Simulation summary

Formula  Symmetry  Case  lab value  Theory  Cell volume per atom [A^3/atom]
MnSi  F-43m  -  MnSi (P213): volume = 11.82 Å³/atom (diffraction)  PBE  19.9
SrPd2Ge2  I4/mmm  -  -  PET-OMAD-S (machine-learned potential)  19.4
ordered Ba₀.₅Sr₀.₅PbO₃  Fm-3m  -  -  PBEsol  15.5
YSc₂N₃  Cmcm  -  -  MACE-MPA-0 (machine-learned potential)  12.7
TaNb₅C₆  P-6  under biaxial strain of -2% in the (0001) plane  -  PBEsol  11.7
CdSrCuO₃  Imm2  -  -  LDA  12.6
Al2Nb  P6/mmm  -  -  RPBE  16.7
CuZnO₂  R3m  -  -  PBEsol  11.5
Sr6Y2Fe4O15  C2  -  -  PBE+U  15.6
SnWS3Se  P3m1  -  -  rev-vdW-DF2  21.3
Ni₃Cd₂Ga  P4/mmm  -  -  MACE-MPA-0 (machine-learned potential)  14.4
GeO₂ (germanium dioxide)  Ima2  -  GeO2 (P42/mnm): volume = 9.22 Å³/atom (diffraction)  revPBE+D3(BJ)  18.8
GeSi3O8  C2  -  -  rigid-ion Morse (force field)  14.5
SeO₂ (selenium dioxide)  P4₂/mnm  -  SeO2 (P42/mbc): volume = 14.65 Å³/atom (173 K, diffraction)  PET-MAD-S 1.6 (machine-learned potential)  11.7
Al5InAs3P3  P1  -  -  PBEsol  22.4
GaS (gallium(II) sulfide)  I4/mcm  -  GaS (P63/mmc): volume = 21.57 Å³/atom (diffraction)  LDA  19.2
NbWSn2Te8  P3m1  at 6 GPa  -  rev-vdW-DF2  24.8
ordered CuS₀.₅Se₀.₅  P4mm  -  -  LDA  16.6
ordered GeS₁.₇₅Se₀.₂₅  P3m1  under biaxial strain of +1% in the (0001) plane  -  PBE+D3(BJ)  19.9
orthorhombic tridymite (silica)  C222₁  under biaxial strain of +2% in the (001) plane  unstrained SiO2 (C2221): volume = 15.08 Å³/atom (diffraction)  non-SCC DFTB (tight binding)  14.5
Nb₃TiO₈  Cmmm  -3% [010] uniaxial strain  -  PBE  11.5
SrCaNi4As4  C2/m  +1% uniaxial strain along [100]  -  PBEsol  16.7
ordered Ga₀.₂₅Al₀.₇₅N  P-43m  -  -  PET-OMAD-S (machine-learned potential)  10.7
ordered CrS₀.₅Se₀.₅  P4mm  -  -  PBE+D3(BJ)  17.0
YInGaN₃  I4mm  -  -  PBE  12.8
Ni₃O₄ spinel  -  under biaxial strain of +3% in the (001) plane  -  PBEsol  9.3
Mn₂NiAu  P4/mmm  -  -  PBE  14.5
HfTiVN₃  I4mm  -  -  MACE-MPA-0 (machine-learned potential)  10.2
wolframite-type ScNbO4  P2/c  +2% biaxial strain in the (001) plane  -  r²SCAN  12.0
ScHf₃  P6₃/mmc  -0.8% [0001] uniaxial strain  -  PET-OMAD-S (machine-learned potential)  21.7
ordered ZnSe₀.₅Te₀.₅  P3m1  under biaxial strain of -1% in the (10-10) plane  -  PET-OMAD-S (machine-learned potential)  24.9
NaInSi2O6  C2/c  -  volume = 11.59 Å³/atom (diffraction)  PBE  12.1